Computed values

monoclinic In5GaTe3Se3 [Cm], atomically thin sheet, number of layers: 1; r²SCAN+D3(BJ); calculated E_gap 1.9 eV
S phase (MgCuAl2), (001) face, 14.2 Å slab; GGA-PBE; vacuum work function 4.4 eV
orthorhombic ordered W0.5Mo0.5O3 [Pmn2_1], atomically thin sheet, 3 ML; rVV10; average distance from each atom to its closest neighbor 1.791 angstrom; separation of the outermost nuclei along the surface normal 20.71 angstrom; mean interlayer distance 7.149 angstrom
monoclinic indium monoselenide, atomically thin sheet, 2 ML; PBE+D3(BJ); electron band mass 0.33 m0
rhombohedral Hf3SSe5 [R3], atomically thin sheet, 2 ML; rev-vdW-DF2; CBM depth below vacuum 5.2 eV
trigonal B3PSb2 [P3m1], S_Sb (site 1 of 2), +1% (0001) biaxial strain ({111} of the parent cubic lattice), 1 out of 8 replaced; GGA-PBEsol; lattice parameter a 3.580 angstrom; cell length c 8.449 angstrom; doped-site bond distance d_avg, averaged over the 4 nearest neighbours 2.041 angstrom; ΔV_atom/V_atom -2.356 %
Heusler TiFe2Sn [Fm-3m], Al substituting for Sn, 25% Al; DFT-LDA; DOS within ~0.4 eV of E_F 0.488 states/eV per atom
cubic chromium (Cr) [Im-3m]; r²SCAN; lattice parameter a 2.820 angstrom; density 7.701 g/cm³; average distance from each atom to its closest neighbor 2.442 angstrom; minimum atomic pair distance r_min 2.442 angstrom; vs lab value: a = 2.88 Å (bcc, 298 K), density 7.19 g/cm³ (wrought metal)
Heusler LuCu2In [Fm-3m], Ag_Cu, 25% Ag doping; GGA-PBE; lattice parameter a 6.674 angstrom; doped-site bond distance d_avg, averaged over the 8 nearest neighbours 2.925 angstrom; ΔV_atom/V_atom 4.693 %
orthorhombic TaNbV4N6 [Amm2]; r²SCAN; atomic volume 9 Å^3/atom
pyrite-type germania, (001) face, 4.8 Å slab; r²SCAN (remark: doubtful: it includes the strain energy of another functional's geometry); γ_surf 1.4 J m⁻²
tetragonal Cu3Se2 [P-42_1m], (100) face, 9.6 Å slab; r²SCAN; vacuum work function 5.7 eV
L12 Fe3Ge, (111) face, 4.2 Å slab; DFT-LDA (remark: doubtful: it includes the strain energy of another functional's geometry); γ_surf 2.1 J m⁻²
C [R-3m], sheet, 4 layers; DFT-LDA (remark: doubtful); vacuum work function 4.7 eV; vs lab value: C (P63/mmc): work function 4.8 eV (film, 7 layers, Kelvin probe force microscopy in ultra-high vacuum)
rock-salt vanadium carbide [Fm-3m], P_C, 1 of 16 replaced; optB88-vdW; DOS within ~0.4 eV of E_F 0.530 states/eV per atom
monoclinic RuNiGe2 [P2_1], (100) face, 9.5 Å slab; PBE+rVV10L (remark: doubtful: it includes the strain energy of another functional's geometry); γ_surf 1.7 J m⁻²